Relaxed structures from a DFT study of As on O's site in WO3 (P21/c)

They can include metastable forms and reference structures, such as a clean host or a free molecule. Learned potentials proposed many of the starting structures, and made any amorphous part.

A periodic cell (AsO47W16, charge +5), relaxed in r2SCAN with forces of up to 0.32 eV/Å left:
64
Lattice="0 -10.3897 0 10.5708 0 0.0118 5.0934 -5.1948 7.7434" pbc="T T T"
O 3.82 -6.808 0.048
O 6.916 -3.814 0.026
O 9.3 -6.772 0.05
O 9.285 -1.453 0.065
O 3.809 -1.434 0.054
W 1.492 -9.252 1.636
W 6.298 -9.024 1.627
O 5.018 -4.986 1.597
O 10.216 -4.842 1.552
W 1.074 -3.753 1.592
O 7.656 -10.518 1.702
O 4.9 -10.18 1.699
O 2.36 -5.293 1.688
O 10.207 -9.574 1.833
W 6.454 -3.959 1.756
W 9.009 -6.45 1.85
O 5.583 -2.323 1.85
W 9.005 -11.708 1.993
O 2.343 -10.736 1.99
O 7.912 -7.894 2.013
O 10.776 -2.185 2.033
O 5.255 -7.566 2.088
W 3.709 -6.392 2.148
O 2.862 -2.844 2.108
W 3.974 -1.464 2.179
O 2.497 -7.89 2.277
O 7.687 -5.298 2.318
O 8.101 -2.773 2.285
O 10.134 -7.02 3.078
As 9.663 -9.17 3.606
O 9.356 -11.072 3.748
O 11.743 -4.081 3.75
O 6.446 -9.343 3.764
O 6.198 -3.974 3.775
O 4.118 -11.64 3.922
O 11.459 -9.312 3.923
O 3.808 -6.112 3.872
O 7.667 -7.571 5.421
O 8.087 -5.096 5.448
O 10.185 -13.132 5.507
O 7.644 -12.796 5.456
W 6.445 -8.926 5.471
O 4.911 -7.949 5.542
W 6.709 -3.926 5.459
W 11.698 -3.746 5.466
O 12.925 -12.794 5.591
O 12.899 -7.591 5.634
O 13.323 -10.246 5.749
O 5.027 -13.282 5.843
W 11.979 -9.102 5.784
O 10.207 -8.081 5.814
W 4.061 -11.809 5.932
O 7.957 -10.183 5.943
O 10.627 -5.416 5.934
O 5.365 -10.588 5.993
W 14.452 -6.297 6.022
O 5.421 -5.396 5.98
O 13.247 -4.975 5.991
W 9.126 -11.563 6.107
W 9.246 -6.557 6.103
O 10.647 -10.594 6.176
O 11.54 -13.999 7.648
O 6.419 -8.681 7.623
O 6.736 -14.267 7.653

A periodic cell (AsO47W16, charge +7), relaxed in r2SCAN with forces of up to 0.28 eV/Å left:
64
Lattice="0 -10.3897 0 10.5708 0 0.0118 5.0934 -5.1948 7.7434" pbc="T T T"
O 4.212 -7.009 0.071
O 9.323 -1.672 0.089
O 3.964 -1.605 0.105
As 1.257 -5.974 0.209
O 1.187 -3.914 0.246
O 1.139 -7.776 0.439
O 2.4 -10.534 1.528
O 2.421 -5.575 1.542
O 7.695 -10.532 1.637
O 10.35 -10.101 1.62
W 6.658 -9.014 1.648
O 10.55 -5.689 1.557
O 7.616 -5.258 1.608
O 4.954 -4.919 1.62
W 6.332 -3.806 1.606
O 5.044 -10.017 1.716
W 1.292 -9.179 1.841
W 1.388 -3.691 2.047
W 9.058 -11.708 2.214
W 4.035 -11.463 2.203
W 8.887 -6.354 2.174
O 7.993 -2.735 2.171
O 5.441 -2.247 2.187
O 2.939 -8.061 2.298
O 8.247 -8.059 2.257
O 5.643 -7.508 2.293
W 4.011 -6.635 2.269
O 2.831 -2.719 2.265
O 10.708 -2.442 2.297
O 11.649 -9.18 3.674
O 6.414 -4.25 3.687
O 11.781 -4.518 3.798
O 9.049 -11.326 3.907
O 3.909 -11.213 3.917
O 3.916 -6.15 3.942
O 9.025 -6.047 3.88
O 6.531 -9.622 3.97
O 12.893 -13.004 5.381
W 6.37 -3.835 5.37
O 4.935 -13.159 5.53
O 10.33 -13.197 5.492
O 10.233 -7.848 5.504
O 7.684 -13.013 5.561
W 6.446 -9.198 5.639
W 11.643 -8.929 5.582
O 4.975 -8.119 5.649
O 12.945 -7.711 5.554
W 11.765 -4.106 5.579
O 7.682 -7.91 5.734
O 13.03 -10.335 5.939
O 10.4 -10.464 5.984
W 9.249 -11.853 6.109
W 14.11 -11.774 6.065
W 14.509 -6.548 6.128
O 5.268 -5.338 6.106
O 10.456 -5.329 6.11
O 7.71 -5.158 6.136
O 13.143 -5.192 6.104
W 8.957 -6.436 6.15
O 5.227 -10.769 6.528
O 7.577 -10.682 6.581
O 11.588 -8.692 7.619
O 11.745 -13.895 7.686
O 13.976 -12.154 7.751

A periodic cell (AsO119W40, charge +7), relaxed in r2SCAN:
160
Lattice="5.0934 -10.3897 7.7434 -10.3788 -5.1948 -7.7494 5.4774 -10.3897 -7.7316" pbc="T T T"
O -5.106 -15.163 -13.888
W -3.522 -14.34 -13.685
O -3.775 -14.502 -11.795
O -6.323 -11.343 -11.653
O -1.006 -16.537 -11.613
W -3.807 -14.214 -9.961
W 1.552 -14.209 -9.963
O -2.591 -12.847 -9.99
O -2.554 -18.021 -9.935
O -5.272 -13.187 -9.942
O 0.017 -13.219 -9.941
O 0.032 -18.477 -9.815
O -4.862 -15.773 -9.502
O 0.43 -15.803 -9.457
O -2.271 -15.425 -9.517
O -7.577 -10.221 -9.494
W -1.355 -22.185 -9.421
O -2.262 -20.637 -9.428
W -1.082 -16.789 -9.408
W -1.144 -11.703 -9.367
W -6.419 -11.596 -9.418
O 0.439 -10.679 -9.367
O -4.879 -10.614 -9.428
O -2.258 -10.279 -9.369
O -3.774 -13.925 -7.882
O 1.493 -13.959 -7.769
O -3.794 -8.808 -7.768
O -1.441 -22.6 -7.717
O -1.157 -17.152 -7.69
O -1.162 -12.111 -7.672
O -6.499 -11.971 -7.712
O 4.159 -11.967 -7.685
O -6.333 -6.813 -7.712
As 1.468 -21.51 -7.556
O 1.316 -19.588 -7.513
O 1.425 -23.366 -7.377
O -7.938 -5.285 -6.313
O 0.193 -21.352 -6.203
O 2.619 -21.132 -6.198
O 2.627 -15.775 -6.058
O -2.74 -15.729 -6.051
O -0.047 -15.423 -6.062
W 1.409 -14.37 -6.073
W -3.976 -14.169 -6.148
O 2.608 -10.557 -6.092
O -0.097 -10.225 -6.065
W 1.384 -9.176 -6.09
O 5.249 -15.247 -5.984
O -2.684 -10.614 -6.032
O -5.363 -10.14 -5.986
W -3.813 -9.23 -6.04
O -4.953 -12.694 -5.679
W -1.511 -22.038 -5.616
W 1.551 -19.292 -5.65
O -2.357 -18.373 -5.584
W -1.405 -16.838 -5.583
W 4.244 -16.666 -5.559
O -2.337 -13.196 -5.551
O 5.694 -12.646 -5.62
W 4.049 -11.707 -5.567
O -7.534 -7.881 -5.644
W -6.246 -6.476 -5.583
O 3.018 -18.362 -5.536
O 0.313 -18.047 -5.544
O 3.007 -13.155 -5.541
O 0.372 -12.806 -5.486
W -1.165 -11.81 -5.469
W -6.609 -11.671 -5.518
O 3.001 -8.066 -5.498
O -2.304 -8.013 -5.54
O -4.839 -7.554 -5.487
O 0.391 -7.568 -5.53
W -1.169 -6.606 -5.5
O 3.034 -23.566 -5.336
O -3.973 -14.644 -4.036
O 1.409 -19.952 -3.895
O -1.281 -16.54 -3.855
O 1.461 -14.687 -3.932
O 6.71 -14.534 -3.934
O 4.072 -11.289 -3.869
O 1.334 -9.474 -3.923
O -3.834 -4.228 -3.932
O 4.113 -21.646 -3.798
O 4.076 -16.514 -3.825
O -6.488 -11.353 -3.792
O -1.287 -11.383 -3.775
O -3.85 -9.539 -3.772
O -1.276 -6.222 -3.796
W -4.002 -14.242 -2.35
O 7.686 -18.066 -2.283
O 2.553 -12.856 -2.252
O 2.517 -7.66 -2.25
W 6.522 -19.604 -2.224
O 5.075 -18.456 -2.207
O -0.148 -18.397 -2.191
O 2.511 -18.069 -2.167
O -2.756 -18.011 -2.217
W 1.482 -14.324 -2.226
W 6.627 -14.171 -2.222
O -5.492 -13.235 -2.201
O -0.106 -13.231 -2.2
O 5.11 -13.179 -2.201
O -2.761 -12.936 -2.205
W 1.317 -9.015 -2.236
O -0.17 -7.963 -2.199
W 1.334 -3.781 -2.247
O -0.17 -2.742 -2.2
O -2.751 -2.429 -2.173
W 1.321 -19.407 -2.073
W -3.974 -9.11 -2.078
O -2.741 -7.851 -1.939
O 8.127 -20.587 -1.698
W -1.3 -16.76 -1.671
O 0.229 -15.775 -1.727
O 5.555 -15.816 -1.701
O 2.865 -15.479 -1.678
W 3.979 -11.613 -1.683
O 2.761 -10.268 -1.687
O 0.211 -5.346 -1.682
O -2.493 -5.108 -1.684
W 4.11 -16.881 -1.648
O -5.029 -15.74 -1.626
O -2.505 -15.42 -1.626
W -1.157 -11.849 -1.6
O 0.075 -10.545 -1.639
W -1.239 -6.413 -1.623
O -5.082 -10.843 -1.287
O -2.738 -10.619 -1.152
O 6.516 -13.926 -0.053
O 1.285 -8.704 -0.056
O 1.344 -3.515 -0.056
O 6.544 -19.152 -0.044
O 1.385 -13.94 -0.05
O 3.943 -11.991 0.022
O 4.019 -17.244 0.058
O -1.174 -12.267 0.1
O -1.251 -6.778 0.101
O -0.292 -10.169 1.608
O 4.996 -10.114 1.587
W 1.136 -9.06 1.642
O 2.431 -15.783 1.668
O 7.609 -15.705 1.687
O -0.24 -15.301 1.669
O 4.967 -15.338 1.72
W 1.377 -14.324 1.655
W 6.329 -14.151 1.674
O 2.38 -10.518 1.677
O 2.398 -5.308 1.743
W 1.369 -3.694 1.677
O 5.434 -12.638 2.141
O 2.824 -13.147 2.196
W 3.794 -11.591 2.183
O 2.744 -7.957 2.236
O 0.163 -7.537 2.198
O 0.258 -12.757 2.268
W -1.255 -11.789 2.275
O 6.438 -14.56 3.789
O 1.113 -9.535 3.797
O 3.859 -11.258 3.895
W 3.834 -11.597 6.085

A periodic cell (AsO47W16, charge +7), relaxed in r2SCAN with forces of up to 0.47 eV/Å left:
64
Lattice="0 -10.3897 0 10.5708 0 0.0118 5.0934 -5.1948 7.7434" pbc="T T T"
O 9.627 -6.943 0.039
O 1.086 -3.612 0.008
O 6.503 -3.438 0.038
O 3.87 -6.83 0.106
O 4.249 -1.665 0.078
O 9.378 -1.366 0.172
W 1.568 -9.182 1.445
O 2.368 -10.742 1.463
W 6.354 -9.196 1.623
O 7.715 -5.246 1.559
O 7.654 -10.444 1.69
W 9.008 -6.525 1.668
O 2.364 -5.32 1.676
O 4.996 -4.935 1.735
W 1.155 -3.964 1.713
O 7.774 -7.812 1.768
W 6.428 -3.865 1.786
O 4.849 -10.193 1.858
O 10.355 -9.496 1.905
O 10.253 -5.066 1.938
W 9.177 -11.702 2.005
O 2.771 -2.811 2.055
W 3.875 -11.823 2.225
O 5.233 -7.597 2.194
W 3.856 -6.465 2.225
O 8.067 -2.647 2.242
O 2.513 -7.877 2.251
O 10.711 -2.223 2.274
O 5.457 -2.369 2.385
O 9.824 -7.356 3.214
As 10.054 -9.023 3.737
O 6.674 -4.33 3.741
O 9.251 -10.584 3.817
O 6.52 -9.246 3.812
O 11.888 -4.036 3.84
O 3.639 -11.448 3.953
O 11.741 -9.396 4.014
O 3.785 -6.134 3.954
O 5.062 -13.27 5.423
O 7.725 -12.789 5.368
O 10.077 -8.313 5.431
O 10.206 -13.073 5.472
W 6.418 -8.938 5.528
W 6.797 -3.912 5.453
W 11.659 -3.747 5.549
O 4.914 -7.931 5.606
O 7.638 -7.559 5.591
O 10.644 -5.535 5.739
O 12.917 -12.817 5.827
W 4.053 -11.865 5.83
O 12.934 -7.603 5.763
O 5.346 -10.635 5.851
W 12.051 -9.124 5.948
W 14.474 -6.255 6.031
O 5.417 -5.329 5.976
O 8.124 -5.094 5.965
O 7.904 -10.183 6.122
W 9.257 -6.612 6.117
O 13.239 -4.99 6.087
W 9.124 -11.512 6.189
O 13.356 -10.245 6.223
O 10.675 -10.601 6.278
O 6.573 -13.921 7.516
O 11.327 -14.177 7.634

A periodic cell (AsO119W40, charge +7), relaxed in r2SCAN:
160
Lattice="5.0934 -10.3897 7.7434 -10.3788 -5.1948 -7.7494 5.4774 -10.3897 -7.7316" pbc="T T T"
As -5.69 -14.152 -12.088
O -1.02 -16.583 -11.558
O -3.937 -14.65 -11.613
O -5.583 -13.293 -10.441
O 0.02 -18.463 -9.857
O -2.62 -17.935 -9.858
W 1.519 -14.144 -9.918
O -0.033 -13.176 -9.878
O -2.682 -12.767 -9.927
W -3.578 -14.295 -9.753
W -1.084 -21.904 -9.707
O -4.915 -10.733 -9.688
O -2.232 -20.565 -9.475
O -2.217 -15.363 -9.55
O -7.508 -10.27 -9.536
W -0.914 -16.985 -9.433
O 0.432 -15.781 -9.428
W -6.425 -11.681 -9.426
W -1.073 -11.569 -9.361
O -2.291 -10.22 -9.405
O -4.922 -15.708 -9.334
O 0.423 -10.549 -9.322
O -1.157 -22.492 -7.771
O 1.509 -19.213 -7.754
O -3.856 -13.916 -7.823
O -3.839 -8.85 -7.785
O -1.118 -17.187 -7.701
O 1.489 -13.926 -7.729
O -6.358 -12.068 -7.714
O -1.176 -12.025 -7.67
O -6.38 -6.768 -7.684
O 4.212 -11.879 -7.575
W 1.688 -24.639 -6.111
W -1.198 -22.026 -6.068
O -2.714 -15.805 -6.114
W -3.838 -14.432 -6.062
O 2.553 -10.53 -6.076
O -0.138 -10.144 -6.095
W -3.757 -9.131 -6.065
O -7.995 -5.387 -6.104
O 2.625 -20.996 -6.03
O -0.064 -20.663 -5.986
W 1.659 -19.478 -6.024
O 2.578 -15.717 -5.986
O -0.111 -15.361 -6.045
W 1.341 -14.313 -6.031
O -2.725 -10.612 -6.038
O -5.401 -10.137 -6.004
W 1.363 -9.187 -6.013
O -5.392 -4.931 -6.022
O 5.192 -15.259 -5.913
O 5.139 -9.852 -5.931
W 4.118 -11.735 -5.654
O -2.306 -18.443 -5.588
O 3.016 -18.347 -5.625
O 0.356 -18.002 -5.574
O -2.32 -13.211 -5.551
O -4.906 -12.742 -5.576
W -6.347 -11.704 -5.645
O -2.3 -7.991 -5.61
O -7.584 -7.948 -5.583
O 2.985 -23.532 -5.501
W -1.148 -17.031 -5.55
W 4.118 -16.712 -5.52
O 0.368 -12.733 -5.537
O 5.647 -12.637 -5.475
W -1.218 -11.785 -5.518
O -4.9 -7.562 -5.545
O 0.41 -7.531 -5.452
W -6.366 -6.532 -5.544
W -1.114 -6.542 -5.491
O 2.988 -13.073 -5.426
O 0.275 -23.154 -5.226
O 3.231 -8.088 -5.101
O -3.887 -14.6 -3.974
O 1.445 -19.74 -3.939
O -1.251 -16.61 -3.855
O 1.408 -14.584 -3.904
O 6.702 -14.512 -3.879
O -6.518 -11.33 -3.859
O 4.053 -10.669 -3.944
O -3.841 -9.411 -3.895
O 1.288 -9.44 -3.885
O -3.89 -4.152 -3.89
O 4.105 -21.72 -3.772
O 4.01 -16.537 -3.79
O -1.223 -11.367 -3.822
O -1.26 -6.165 -3.794
W -3.923 -14.171 -2.258
W 1.338 -19.388 -2.218
O -0.202 -18.419 -2.157
O 7.773 -17.969 -2.152
W 1.431 -14.216 -2.194
W 6.554 -14.096 -2.178
O -5.459 -13.195 -2.218
O 5.068 -13.06 -2.222
O -2.775 -12.782 -2.224
O 2.51 -12.739 -2.243
W -3.757 -9.086 -2.172
W 1.231 -8.978 -2.192
O 2.384 -7.564 -2.239
W 1.308 -3.772 -2.183
W 6.615 -19.362 -2.138
O 5.082 -18.359 -2.131
O -2.787 -18.012 -2.133
O 2.471 -17.99 -2.111
O -0.165 -13.21 -2.134
O -0.285 -8 -2.133
O -2.818 -7.565 -2.14
O -0.21 -2.775 -2.096
O -2.797 -2.358 -2.105
W -1.251 -16.781 -1.658
O -5.042 -15.757 -1.694
O 0.251 -15.772 -1.72
O 5.507 -15.729 -1.696
O -2.447 -15.406 -1.724
O 2.851 -15.376 -1.664
O -5.041 -10.616 -1.705
O -2.396 -10.221 -1.691
O 0.256 -5.386 -1.676
O -2.455 -4.965 -1.66
O 8.14 -20.563 -1.621
W 4.041 -16.802 -1.618
W -1.185 -11.718 -1.626
W 3.932 -11.512 -1.583
O 0.229 -10.59 -1.613
O 2.772 -10.139 -1.613
W -1.286 -6.34 -1.615
O -3.909 -13.863 -0.072
O 6.578 -14.01 -0.012
O 1.342 -13.947 -0.019
O 1.277 -8.68 0.002
O 1.295 -3.552 -0.001
O 6.62 -19.03 0.061
O 4.004 -17.167 0.09
O -1.319 -12.038 0.084
O 3.866 -11.973 0.094
O -1.312 -6.711 0.1
O 2.398 -15.777 1.722
O 5.001 -15.364 1.744
W 1.284 -14.37 1.682
W 6.408 -14.186 1.731
O 4.997 -10.156 1.707
O -0.261 -10.111 1.749
W 1.231 -8.927 1.723
O 2.386 -5.373 1.669
W 1.37 -3.902 1.712
O 2.363 -10.531 1.793
O 7.665 -15.903 1.873
O 5.424 -12.72 2.104
O 2.779 -13.171 2.242
O 0.192 -12.741 2.205
W -1.222 -11.636 2.245
W 3.735 -11.646 2.244
O 2.797 -7.938 2.159
O 0.157 -7.492 2.21
O 6.424 -14.514 3.839
O 1.198 -9.361 3.889
O 3.855 -11.338 3.973
W 3.831 -11.541 6.094

A periodic cell (AsO47W16, charge +7), relaxed in r2SCAN with forces of up to 0.18 eV/Å left:
64
Lattice="0 -10.3897 0 10.5708 0 0.0118 5.0934 -5.1948 7.7434" pbc="T T T"
O 9.721 -6.852 0.022
O 1.033 -3.626 0.006
O 6.541 -3.44 0.037
O 3.817 -6.786 0.096
O 4.328 -1.62 0.056
O 9.365 -1.332 0.152
O 2.378 -10.779 1.431
W 1.606 -9.197 1.417
W 9.035 -6.53 1.641
O 7.756 -5.247 1.554
O 7.651 -10.42 1.718
W 6.213 -9.029 1.651
O 7.84 -7.838 1.671
O 5.01 -4.936 1.708
O 2.348 -5.294 1.775
W 6.439 -3.881 1.786
W 11.571 -3.755 1.754
O 4.851 -10.194 1.914
O 10.383 -9.443 1.894
W 9.016 -11.578 1.963
O 10.274 -5.02 1.996
O 2.799 -2.849 1.955
O 5.264 -7.534 2.103
O 2.578 -7.939 2.244
W 3.716 -6.343 2.199
O 8.068 -2.629 2.244
O 10.698 -2.182 2.228
W 3.889 -1.469 2.187
O 5.486 -2.37 2.365
O 9.813 -7.333 3.23
As 10.089 -9.013 3.714
O 6.673 -4.332 3.72
O 9.291 -10.574 3.799
O 6.564 -9.16 3.791
O 11.933 -3.921 3.85
O 3.596 -11.535 3.922
O 3.786 -6.131 3.941
O 11.762 -9.393 4.022
O 7.729 -12.766 5.336
O 5.072 -13.271 5.427
O 10.097 -8.292 5.435
W 6.836 -3.914 5.436
O 10.215 -13.05 5.492
W 6.44 -8.906 5.518
W 11.684 -14.098 5.562
O 4.922 -7.918 5.611
O 7.646 -7.519 5.637
O 5.367 -10.62 5.745
O 10.673 -5.512 5.69
W 4.087 -11.86 5.795
O 12.938 -7.584 5.762
O 12.931 -12.786 5.916
W 12.074 -9.116 5.949
O 8.167 -5.059 5.905
W 14.486 -6.237 6.023
O 5.441 -5.326 5.957
O 7.916 -10.149 6.089
W 9.307 -6.601 6.088
O 13.257 -4.961 6.071
W 9.127 -11.494 6.18
O 13.39 -10.222 6.19
O 10.674 -10.586 6.286
O 6.609 -13.927 7.492
O 11.273 -14.182 7.646

A periodic cell (AsO119W40, charge +7), relaxed in r2SCAN with forces of up to 0.14 eV/Å left:
160
Lattice="5.0934 -10.3897 7.7434 -10.3788 -5.1948 -7.7494 5.4774 -10.3897 -7.7316" pbc="T T T"
W -3.314 -14.354 -13.875
O -5.177 -14.861 -13.625
O -5.239 -12.555 -12.524
As -5.48 -14.209 -11.881
O -1.037 -16.605 -11.563
O -3.793 -14.604 -11.604
O -5.465 -13.479 -10.178
O 0.032 -18.472 -9.889
O -2.628 -17.946 -9.863
W 1.52 -14.163 -9.928
O -0.023 -13.185 -9.914
O -2.65 -12.765 -9.886
W -1.113 -21.901 -9.677
O -4.903 -10.771 -9.711
W -3.548 -14.264 -9.577
O -2.198 -15.376 -9.467
O -7.508 -10.283 -9.495
O -2.246 -20.557 -9.429
W -0.914 -16.994 -9.445
O 0.438 -15.793 -9.436
W -6.419 -11.684 -9.396
W -1.05 -11.573 -9.374
O -2.266 -10.221 -9.408
O -4.851 -15.817 -9.337
O -1.162 -22.533 -7.778
O 1.441 -19.259 -7.76
O -3.85 -13.908 -7.763
O -3.85 -8.867 -7.806
O -1.102 -17.211 -7.71
O 1.473 -13.921 -7.743
O -6.374 -12.049 -7.683
O -1.116 -12.019 -7.681
O -6.309 -6.826 -7.695
O 4.23 -11.847 -7.6
O -7.956 -5.488 -6.195
W -1.409 -22.1 -6.066
O 2.626 -20.985 -6.056
O -2.72 -15.801 -6.095
O -0.114 -15.366 -6.059
O -2.722 -10.636 -6.069
O 2.564 -10.516 -6.144
O -0.145 -10.16 -6.081
W 1.364 -9.154 -6.112
W -3.733 -9.148 -6.086
O -0.096 -20.729 -5.981
W 1.466 -19.623 -6.045
O 2.583 -15.695 -6.021
O 5.169 -15.309 -5.955
W 1.333 -14.32 -6.046
O -5.402 -10.133 -5.995
O -5.401 -4.984 -6.038
W -3.847 -14.442 -5.936
W 4.098 -11.709 -5.718
O -2.344 -18.41 -5.597
O 2.928 -18.353 -5.62
O 0.335 -18.029 -5.57
W -1.158 -17.033 -5.555
O -2.314 -13.193 -5.557
W -6.355 -11.667 -5.618
O -7.579 -8 -5.585
O -2.3 -8.012 -5.637
O 2.915 -23.502 -5.511
W 3.992 -16.874 -5.539
O -4.931 -12.734 -5.535
O 0.385 -12.734 -5.522
O 5.643 -12.6 -5.516
W -1.192 -11.77 -5.512
O 2.922 -8.02 -5.479
O -4.862 -7.605 -5.503
O 0.342 -7.547 -5.528
W -6.375 -6.658 -5.534
W -1.15 -6.526 -5.521
O 3.009 -13.047 -5.434
O -3.851 -14.609 -3.953
O 4.087 -10.615 -3.95
O 1.451 -19.779 -3.949
O -1.248 -16.605 -3.862
O 1.427 -14.576 -3.919
O 6.691 -14.507 -3.892
O -3.812 -9.456 -3.901
O 1.316 -9.456 -3.925
O -3.881 -4.169 -3.901
O 4.105 -21.709 -3.8
O 3.974 -16.57 -3.819
O -1.221 -11.356 -3.813
O -6.541 -11.311 -3.836
O -1.277 -6.184 -3.815
O 2.511 -7.587 -2.384
O 5.038 -13.094 -2.257
W 1.345 -19.407 -2.231
W 6.598 -19.363 -2.208
O -0.194 -18.441 -2.195
O 5.072 -18.367 -2.214
O 7.772 -17.973 -2.196
W -3.912 -14.158 -2.213
W 1.429 -14.212 -2.206
W 6.542 -14.1 -2.192
O -5.432 -13.196 -2.219
O -0.157 -13.198 -2.161
O -2.757 -12.788 -2.206
O 2.514 -12.74 -2.233
W -3.761 -9.105 -2.187
W 1.295 -8.984 -2.246
O -0.198 -7.976 -2.176
W 1.309 -3.767 -2.184
O -2.77 -18.023 -2.134
O 2.465 -18.001 -2.133
O -2.793 -7.603 -2.148
O -0.203 -2.764 -2.125
O -2.791 -2.376 -2.095
O 8.143 -20.55 -1.651
W -1.23 -16.799 -1.659
W 4.035 -16.8 -1.658
O -5.037 -15.764 -1.726
O 0.273 -15.785 -1.747
O 5.521 -15.749 -1.719
O -2.425 -15.429 -1.695
O 2.864 -15.371 -1.683
O -5.054 -10.628 -1.705
O -2.399 -10.236 -1.67
O 0.253 -5.385 -1.694
O -2.453 -4.991 -1.668
O 5.549 -20.954 -1.646
W -1.158 -11.694 -1.639
W 3.967 -11.54 -1.562
O 0.255 -10.566 -1.634
O 2.816 -10.149 -1.618
W -1.274 -6.355 -1.638
O 6.532 -19.073 -0.056
O -3.882 -13.921 -0.085
O 3.988 -17.17 0.049
O 1.31 -13.965 -0.032
O 6.487 -13.93 -0.022
O 1.322 -8.634 -0.04
O 1.268 -3.572 -0.013
O -1.294 -12.044 0.069
O 3.889 -11.996 0.117
O -1.312 -6.754 0.071
O 2.375 -15.796 1.699
O 4.965 -15.331 1.741
W 1.223 -14.407 1.667
W 6.35 -14.132 1.719
O 2.338 -10.54 1.725
O -0.254 -10.119 1.71
O 4.986 -10.14 1.745
W 1.262 -8.89 1.682
O 2.365 -5.387 1.683
W 1.246 -3.978 1.695
O 7.6 -15.789 1.779
O 2.746 -13.179 2.235
O 0.157 -12.779 2.203
O 5.39 -12.675 2.162
W 3.679 -11.657 2.23
W -1.203 -11.608 2.216
O 2.793 -7.945 2.165
O 0.14 -7.51 2.175
O 6.435 -14.518 3.839
O 1.208 -9.378 3.824
O 3.788 -11.32 3.966
W 3.822 -11.528 6.036

A periodic cell (AsO47W16, charge +6, atomic moments summing to 0.8 μB), relaxed in r2SCAN with forces of up to 0.23 eV/Å left:
64
Lattice="0 -10.3897 0 10.5708 0 0.0118 5.0934 -5.1948 7.7434" pbc="T T T"
O 6.572 -3.472 0.023
O 3.814 -6.741 0.134
O 1.251 -3.523 0.056
O 4.083 -1.761 0.119
O 9.241 -1.456 0.131
O 2.402 -10.571 1.579
W 1.455 -9.084 1.573
W 9.254 -6.647 1.58
O 4.996 -10.16 1.661
W 6.353 -8.97 1.723
O 7.702 -5.383 1.657
O 4.982 -4.948 1.702
O 7.674 -10.491 1.846
O 10.218 -4.965 1.754
W 6.513 -4.038 1.755
W 11.631 -3.779 1.78
O 10.265 -9.904 1.915
O 2.348 -5.307 1.869
W 8.993 -1.334 1.967
O 5.388 -7.484 2.145
W 3.972 -1.429 2.119
O 8.103 -7.899 2.247
O 10.727 -7.498 2.238
W 3.738 -6.391 2.236
O 2.764 -2.734 2.222
O 10.69 -2.253 2.226
O 2.759 -7.992 2.29
O 8.046 -2.782 2.259
O 5.465 -2.389 2.295
As 9.864 -9.35 3.625
O 6.566 -4.294 3.786
O 3.859 -11.228 3.872
O 9.283 -11.019 3.918
O 6.414 -9.274 3.87
O 11.683 -4.105 3.881
O 11.6 -9.46 3.984
O 3.86 -6.13 3.981
O 5.013 -13.198 5.413
O 7.663 -12.77 5.431
O 10.101 -8.027 5.369
O 12.887 -12.726 5.522
O 7.598 -7.499 5.544
W 6.723 -3.888 5.493
W 11.694 -14.081 5.586
W 6.428 -8.89 5.578
O 12.87 -7.538 5.65
O 10.176 -13.092 5.669
W 4.044 -11.735 5.654
O 4.878 -7.923 5.708
W 11.968 -9.04 5.881
O 8.072 -5.047 5.939
O 5.328 -10.572 6.036
W 14.448 -6.249 6.034
O 10.616 -5.432 6.023
O 13.286 -10.17 6.071
O 7.879 -10.146 6.08
O 5.379 -5.3 6.065
O 13.229 -4.94 6.072
W 9.091 -11.505 6.191
W 9.239 -6.554 6.167
O 10.573 -10.486 6.253
O 6.477 -13.892 7.622
O 14.362 -12.201 7.617
O 11.679 -13.924 7.744

A periodic cell (AsO47W16, charge +7), relaxed in HSE06 with forces of up to 0.23 eV/Å left:
64
Lattice="0 -10.3897 0 10.5708 0 0.0118 5.0934 -5.1948 7.7434" pbc="T T T"
O 6.712 -3.725 0.035
O 6.64 -8.692 0.096
O 3.872 -6.686 0.139
O 1.197 -3.51 0.078
O 9.256 -1.428 0.173
O 2.484 -10.607 1.547
W 1.504 -9.168 1.584
W 9.317 -6.449 1.641
O 5.038 -10.142 1.691
O 7.593 -10.562 1.778
O 10.276 -9.869 1.783
W 6.442 -8.907 1.804
O 10.372 -5.058 1.759
O 5.09 -4.995 1.787
W 6.577 -4.036 1.754
W 1.249 -3.587 1.796
O 7.748 -5.531 1.922
O 2.42 -5.249 1.885
W 8.979 -11.642 2.002
W 4.134 -11.724 2.066
O 2.833 -2.684 2.098
O 2.74 -7.958 2.222
O 5.427 -7.498 2.192
O 5.54 -2.416 2.163
W 3.728 -6.37 2.268
O 8.097 -2.767 2.267
O 10.693 -2.257 2.26
O 10.619 -7.584 2.488
O 8.31 -8.125 2.553
As 9.773 -8.996 3.364
O 3.954 -11.406 3.833
O 9.173 -10.621 3.785
O 11.54 -9.406 3.846
O 6.577 -4.225 3.84
O 6.338 -9.309 3.913
O 11.725 -4.035 3.883
O 3.796 -6.186 4
O 9.895 -8.039 4.994
O 5.045 -13.212 5.532
O 7.724 -12.828 5.495
W 6.706 -3.895 5.534
W 11.654 -14.11 5.585
O 12.934 -12.799 5.613
W 6.309 -8.92 5.609
O 7.502 -7.573 5.642
O 10.235 -13.024 5.68
W 4.008 -11.803 5.692
W 11.915 -9.136 5.69
O 4.788 -7.943 5.721
O 12.748 -7.585 5.716
O 13.238 -10.223 5.822
O 10.522 -5.433 5.866
O 5.288 -5.305 6.042
O 7.993 -5.146 5.973
O 5.232 -10.576 6.055
O 7.771 -10.213 6.123
W 9.169 -6.58 6.066
W 14.384 -6.272 6.086
O 13.134 -5.007 6.093
W 9.037 -11.463 6.212
O 10.496 -10.384 6.184
O 6.518 -13.936 7.655
O 14.357 -12.068 7.699
O 9.29 -6.969 7.746
